Calculated properties

crystal	symmetry	system	theory	remark	result	expt.
MgCdS2	Pmc21	-	SOGGA	-	calculated widest gap near the Fermi level 2.069 eV; calculated gap between filled and empty levels 2.069 eV	-
cadmium gallium hafnium oxide Cd₃Ga₂HfO₈	Cm, no. 8	neutral antisite Hf on the Cd sublattice (HfCd) (site 3 of 3), 28 atoms per supercell	HSE06 hybrid DFT	-	calculated widest gap near the Fermi level 1.882 eV; calculated gap between filled and empty levels 0.996 eV	-
stannite SnHgCu₂Se₄	-	Al incorporated on the Sn sublattice (AlSn), on 1 of 4 sublattice sites	HSE06 hybrid DFT	-	calculated widest gap near the Fermi level 0.515 eV; calculated gap between filled and empty levels 0.000 eV	undoped SnHgCu2Se4 (stannite, I-42m): band gap = 0.17 eV (300 K, direct)
RaSrCdSb2	Cmc21	Bi substituting for Sb (8-fold site), 1 in 12	DD-r2SCANH+SOC	-	calculated widest gap near the Fermi level 0.935 eV; calculated gap between filled and empty levels 0.935 eV	-
tetragonal CdCu₂GeSe₄	-	-	DFT (PBEsol)	doubtful	calculated widest gap near the Fermi level 0.210 eV	band gap = 1.29 eV (300 K)
wadsleyite-type Zn₂SiO₄	-	-	HSE06 hybrid DFT	-	calculated widest gap near the Fermi level 4.188 eV; calculated gap between filled and empty levels 4.188 eV	Zn2SiO4 (willemite, R-3): band gap = 5.4 eV
In3Ga4P4As3	R3m	-	r2SCAN+D3(BJ)	-	calculated widest gap near the Fermi level 0.528 eV; calculated gap between filled and empty levels 0.528 eV	-
RbCsTeSe	P3m1, no. 156	As incorporated on the Te sublattice (AsTe), on 1 of 9 sublattice sites	r2SCAN meta-GGA	-	calculated widest gap near the Fermi level 0.631 eV; calculated gap between filled and empty levels 0.000 eV	-
TiO2(B)	C2/m	Zr substituting for Ti (6-fold site), 1 in 12	HSE06 hybrid DFT	-	calculated widest gap near the Fermi level 4.513 eV; calculated gap between filled and empty levels 4.513 eV	TiO2 (TiO2 (B), C2/m): band gap = 3.0 eV (n-type)
MgScGaS4	Imma	O substituting for S (next to 1 Ga, 1 Mg and 2 Sc), 1 in 16	r2SCAN+rVV10	-	calculated widest gap near the Fermi level 0.798 eV; calculated gap between filled and empty levels 0.798 eV	-
ordered In₁.₅Ga₀.₅O₃	R3̄, no. 148	-	vdW-DF2	-	calculated widest gap near the Fermi level 0.834 eV; calculated gap between filled and empty levels 0.834 eV	-
Mg2ZnAs2	P3m1	Be substituting for Mg (6-fold site), 1 in 12	DFT (PBEsol)	-	calculated widest gap near the Fermi level 0.465 eV; calculated gap between filled and empty levels 0.465 eV	-